Q: What does r2SCAN+rVV10 give for Sr₂Sc₂O₅ (space group C2/m)?
A: The volume is 14.5 Å³/atom.

Task: estimate the r²SCAN result for PrAgGa₂ (space group R3̄m).
Answer: volume 20.4 Å³/atom

Q: What does r²SCAN give for RuIr₅ (space group Cmmm)?
A: The volume is 14.1 Å³/atom.

Task: estimate the r2SCAN+rVV10 result for CdInSbTe (space group Pmm2).
Answer: volume 34.9 Å³/atom

Task: estimate the HSE06+D3 result for antimony selenide (Sb₂Se₃) (space group Pnma).
Answer: volume 25.6 Å³/atom
When it is measured, the volume is 26.92 Å³/atom (diffraction).

Q: What does r²SCAN give for CuCdIn₄ (space group P4/mcc)?
A: The volume is 22.2 Å³/atom.

Q: What does r²SCAN give for NiPtGe2 (space group P21/m)?
A: The volume is 14.9 Å³/atom.

Task: estimate the r²SCAN result for Sr₇Ti₆Ir₂MoO₂₄ (space group P1).
Answer: volume 12.0 Å³/atom